1. RuFe<sub>2</sub>Sc<sub>3</sub>Si<sub>3</sub> (space group Amm2), biaxially strained by -2.4% in the (001) plane: GGA-PBEsol length of lattice vector a 3.302 Å, cell parameter along the b axis 11.17 Å, cell length c 6.842 Å, density ρ 5.684 g/cc, mean NN distance 2.449 Å, shortest Sc nearest-neighbour distance 2.601 Å
2. Ga<sub>4</sub>Y (space group P2<sub>1</sub>/m): GGA-PBEsol length of lattice vector a 4.102 Å, cell parameter along the b axis 4.152 Å, cell length c 11.42 Å, density ρ 6.380 g/cc, mean NN distance 2.534 Å, β angle of the conventional unit cell 100.2 degrees
3. MnS<sub>6</sub>F<sub>2</sub> (space group C2/m), antiferromagnetic order between adjacent (010) planes: r2SCAN+rVV10 length of lattice vector a 8.939 Å, cell parameter along the b axis 10.47 Å, cell length c 3.544 Å, density ρ 2.856 g/cc, mean NN distance 2.088 Å
4. AlAsS<sub>2</sub> (space group P2/c): r²SCAN length of lattice vector a 7.929 Å, cell parameter along the b axis 3.417 Å, cell length c 5.928 Å, density ρ 3.548 g/cc, mean NN distance 2.405 Å, β angle of the conventional unit cell 104.6 degrees
5. GaAl4P4Sb (space group R3m): r²SCAN length of lattice vector a 3.960 Å, cell length c 48.74 Å, density ρ 3.186 g/cc, mean NN distance 2.391 Å
6. Cu2CdSnTe4 (space group I-42m): r²SCAN length of lattice vector a 6.254 Å, cell length c 12.38 Å, density ρ 5.959 g/cc, mean NN distance 2.645 Å, shortest Te nearest-neighbour distance 2.585 Å, d<sub>max</sub> from Te to its first coordination shell 2.841 Å; vs experimental value: a = 6.198, c = 12.256 Å (stannite, 300 K), density = 6.127 g/cm³ (stannite, 300 K, X-ray)
7. WGe<sub>2</sub> (space group I4/mmm), biaxially strained by +2.4% in the (110) plane: r²SCAN length of lattice vector a 3.350 Å, cell length c 8.377 Å, density ρ 11.63 g/cc, mean NN distance 2.693 Å, shortest Ge nearest-neighbour distance 2.693 Å, d<sub>max</sub> from Ge to its first coordination shell 2.840 Å; vs experimental value: WGe2 (MoSi2 type, I4/mmm): a = 3.337, c = 8.276 Å (W-rich limit of homogeneity range, quenched from 77 kbar synthesis, X-ray powder diffraction); unstrained WGe2 (MoSi2 type, I4/mmm): density = 12.1 g/cm³ (X-ray density, Ge-rich limit of homogeneity range, X-ray powder diffraction)
8. BiSbSTe<sub>2</sub> (space group Cm): GGA-PBEsol length of lattice vector a 18.81 Å, cell parameter along the b axis 4.198 Å, cell length c 7.543 Å, density ρ 6.953 g/cc, mean NN distance 2.802 Å, β angle of the conventional unit cell 97.61 degrees
9. Ta<sub>6</sub>O (space group C2/m), 3 GPa: r²SCAN length of lattice vector a 9.367 Å, cell parameter along the b axis 11.23 Å, cell length c 5.092 Å, density ρ 16.19 g/cc, mean NN distance 2.269 Å, shortest O nearest-neighbour distance 2.182 Å
10. PF3 (space group Ama2), at 8 GPa: HSE06+D3 length of lattice vector a 7.017 Å, cell parameter along the b axis 7.599 Å, cell length c 3.732 Å, density ρ 2.936 g/cc, mean NN distance 1.575 Å, shortest P nearest-neighbour distance 1.573 Å
11. SnPbSTe (space group P4/mmm): r²SCAN length of lattice vector a 4.371 Å, cell length c 6.248 Å, density ρ 6.755 g/cc, mean NN distance 3.091 Å
12. C<sub>4</sub>H<sub>6</sub>I<sub>2</sub>N<sub>2</sub>Zn (space group Cmcm), 2 GPa: r2SCAN+D3(BJ) length of lattice vector a 8.243 Å, cell parameter along the b axis 10.45 Å, cell length c 10.19 Å, density ρ 3.038 g/cc, mean NN distance 1.353 Å, shortest I nearest-neighbour distance 2.515 Å; vs experimental value: C4H6I2N2Zn (Cmcm): a = 8.705, b = 11.391, c = 10.512 Å (220 K, diffraction, on the paper's own axes)
13. W<sub>3</sub>Si<sub>2</sub> (space group P4/mbm), biaxially strained by +1% in the (001) plane: r²SCAN length of lattice vector a 6.629 Å, cell length c 3.275 Å, density ρ 14.02 g/cc, mean NN distance 2.533 Å, shortest W nearest-neighbour distance 2.534 Å, d<sub>max</sub> from W to its first coordination shell 2.585 Å
14. GaIn<sub>5</sub>NAs<sub>5</sub> (space group Cm), 2 GPa: r²SCAN length of lattice vector a 21.17 Å, cell parameter along the b axis 4.095 Å, cell length c 7.146 Å, density ρ 5.877 g/cc, mean NN distance 2.403 Å, shortest In nearest-neighbour distance 2.218 Å
15. ordered ZnGe<sub>0.5</sub>Si<sub>0.5</sub>N<sub>2</sub> (space group I-4): r²SCAN length of lattice vector a 4.500 Å, cell length c 8.520 Å, density ρ 5.534 g/cc, mean NN distance 1.836 Å
16. MgCd2Hg2Te5 (space group C2/m), at 8 GPa: r²SCAN length of lattice vector a 13.72 Å, cell parameter along the b axis 4.100 Å, cell length c 10.11 Å, density ρ 8.569 g/cc, mean NN distance 2.881 Å, shortest Cd nearest-neighbour distance 2.910 Å